Formula, Space group, System, Method, Remark, Computed E_g [eV], experiment
H3F2, P1, -, DD-r2SCANH, -, 15.11, -
Pb2OFI, Cmme, -, HSE06, -, 3.15, -
Al3PAsSb, C2221, -, WC, -, 1.14, -
chalcopyrite CuGaTe2, -, uniaxial [100] strain of +1%, HISS+SOC, -, 1.53, "unstrained CuGaTe2 (chalcopyrite, I-42d): band gap 1.24 eV"
nickel tungsten oxide (NiWO4), P-1, -, HSE06, not the ground state, 3.61, "NiWO4 (P2/c): optical gap 3.0 eV (from a Tauc plot that assumes an indirect gap, at room temperature, by optical absorption, on a platelet of compacted powder)"
B1 SrS, -, "uniaxial ε_[111] = +1.6%, ε_⊥ = 0", DD-r2SCANH, -, 4.17, unstrained SrS (Fm-3m): band gap 4.1 eV (298 K)
NiAl2 intermetallic, Cmmm, -, HSE06, -, 0.00, -
ordered PbGe0.5Si4.5, P3m1, -, HSE12, -, 0.00, -
Ga3BP4, P-4m2, -, DD-RSH-CAM, -, 1.46, -
ordered Cs0.25K0.75H, I4/mmm, "(001) biaxial strain, ε = +2.4%", HISS, -, 4.01, -
AuN2Te, P-1, -, DSH+SOC, -, 1.49, -
ordered Ga0.5Al0.5N, Pmmn, at 2 GPa, HSE06, -, 3.58, -
SiC, P-6m2, "uniaxial ε_[11-20] = +1%, ε_⊥ = 0", ωB97X, -, 7.11, "unstrained SiC (4H polytype, P63mc): band gap 3.26 eV"
AgBSiO4, I-4, -, r2SCAN+rVV10, -, 2.93, -
potassium titanium hydride (K2TiH5), P4/mmm, using the K2CrH5 cell parameters, HSE06, -, 0.00, -
barium ruthenium rhodium germanide (Ba2RuRhGe2), P-4m2, "uniaxial ε_[100] = +1%, ε_⊥ = 0", PBEsol+DMFT, -, 0.00, -